Task: estimate the PET-MAD-S 1.6 (machine-learned potential) result for W3Te4 (space group No. 176).
Answer: average volume per atom 24.5 A^3/atom

Task: estimate the LDA result for SiC (space group Imm2).
Answer: average volume per atom 10.6 A^3/atom
Experimentally, SiC (R3m) has a volume of 10.35 Å³/atom (diffraction).

Task: estimate the r²SCAN result for Mg2SeTe (space group No. 160).
Answer: average volume per atom 29.8 A^3/atom

Q: What does r²SCAN give for TaVMo2 (space group No. 65)?
A: The average volume per atom is 15.6 A^3/atom.